We ran PBE on rhombohedral InGaNSb [R3m] and found that its cell volume per atom is 22.5 Å³/atom. When rutile TiO2 [P42/mnm] (-1.5% biaxial strain in the (110) plane) is calculated with LDA, the cell volume per atom is 9.9 Å³/atom. When unstrained TiO2 (P42/mnm) is measured, the volume is 10.41 Å³/atom (diffraction).